{"compound": "Ag1 Ni1 Sn1", "space_group": "P42/mmc", "method": "r²SCAN", "ΔHf [eV per atom]": 0.01}
{"compound": "Mg4 Se5 Zn1", "space_group": "I-4m2", "method": "PBEsol", "remark": "without LO-TO splitting", "highest Γ-point phonon frequency [cm-1]": 335}
{"compound": "HgI2", "space_group": "Cmc21", "method": "rVV10", "atomic volume [Å^3/atom]": 39.3, "measured": "volume = 40.75 Å³/atom (diffraction)"}
{"compound": "BaMg2O3", "space_group": "Immm", "system": "at 8 GPa", "method": "PBEsol", "static k value": 14.0}
{"compound": "Al4 As1 B2 Sb5", "space_group": "P3m1", "system": "+4.5% [0001]/[1-100] shear strain", "method": "r²SCAN", "remark": "doubtful: the gap is so narrow that the bands may be crossed or inverted", "calculated Eg^dir [eV]": 0.043}
{"compound": "Cr1 Sn4", "space_group": "Im-3m", "method": "HSE06", "calculated energy band gap [eV]": 0.00}
{"compound": "Br1 Mg2 N1", "space_group": "R-3m", "method": "HSE06", "calculated Eg^dir [eV]": 3.314}
{"compound": "O6 Pb1 Ru1 Sc2", "space_group": "R3", "system": "(0001) biaxial strain, ε = +1%", "method": "SevenNet-l3i5 (machine-learned potential)", "atomic volume [Å^3/atom]": 13.1}